## Fe2Co5Li3Se10 (space group P-4m2)
r2SCAN meta-GGA results
ρ_calc: 4.60 g/cm^3
ΔE vs. competing phases: 56 meV atom⁻¹
cohesive energy (E_coh): 3.69 eV per atom
total DOS at the Fermi energy: 0.23 per eV per atom

## LiF (space group P6_3/mmc)
HSE06 hybrid DFT results
calculated band gap: 9.98 eV
expt.: LiF (Fm-3m): band gap = 13.6 eV (direct)

## Co2Be3S5 (space group I-4m2)
r2SCAN meta-GGA results
magnetic moment: 0.00 μ_B/atom

## Zn2Y4As2O5 (space group R-3m)
r2SCAN meta-GGA results
ρ_calc: 5.82 g/cm^3
ΔE vs. competing phases: 60 meV atom⁻¹
cohesive energy (E_coh): 5.70 eV per atom

## ordered MnAs0.5P0.5 (space group Pmmn)
r2SCAN meta-GGA results
ρ_calc: 5.64 g/cm^3
ΔE vs. competing phases: 10 meV atom⁻¹
cohesive energy (E_coh): 3.67 eV per atom
total DOS at the Fermi energy: 0.45 per eV per atom

## AlV2O4 (space group Fd-3m)
r2SCAN meta-GGA results
ρ_calc: 4.57 g/cm^3
ΔE vs. competing phases: -53 meV atom⁻¹
cohesive energy (E_coh): 6.30 eV per atom
total DOS at the Fermi energy: 0.16 per eV per atom

## CoBe (space group Pm-3m)
r2SCAN meta-GGA results
misfit strain for the best symmetry-preserving match to Si(001): 5.8 %
minimum matching area on Si(001) within 2% lattice mismatch: 59 Å²
misfit strain for the best simple symmetry-preserving match to Si(001): 5.8 %
misfit strain for the best simple lattice match to Si(001): 5.8 %

## MnMgSi (space group P4/nmm)
r2SCAN meta-GGA results
ρ_calc: 3.56 g/cm^3
ΔE vs. competing phases: 33 meV atom⁻¹
cohesive energy (E_coh): 3.45 eV per atom
total DOS at the Fermi energy: 0.39 per eV per atom

## LaMnFeO6 (space group P312)
r2SCAN+U results
ρ_calc: 5.24 g/cm^3

## HoSF (space group P4/nmm)
r2SCAN meta-GGA results
remark: 4f moments left out
magnetic moment: 0.00 μ_B/atom

## Fe2CsAsSe (space group I4mm)
r2SCAN meta-GGA results
ρ_calc: 5.38 g/cm^3
cohesive energy (E_coh): 3.65 eV per atom

## Co8LaBr (space group P-3)
r2SCAN meta-GGA results
ρ_calc: 6.99 g/cm^3
ΔE vs. competing phases: 135 meV atom⁻¹
cohesive energy (E_coh): 4.51 eV per atom
total DOS at the Fermi energy: 0.59 per eV per atom

## layered LiCrO2 (space group R-3m)
r2SCAN+U results
atomic volume: 8.7 Å³ per atom
expt.: volume = 8.76 Å³/atom (diffraction)

## Ni3Mn2Ge (space group P4/mmm)
r2SCAN meta-GGA results
misfit strain for the best symmetry-preserving match to Si(001): 0.6 %
minimum matching area on Si(001) within 2% lattice mismatch: 15 Å²
misfit strain for the best simple symmetry-preserving match to Si(001): 0.6 %
misfit strain for the best simple lattice match to Si(001): 0.6 %

## SrZnC2O6 (space group P-42_1m)
HSE06 hybrid DFT results
calculated band gap: 5.61 eV

## Sc2CBr (space group R3m)
r2SCAN meta-GGA results
magnetic moment: 0.12 μ_B/atom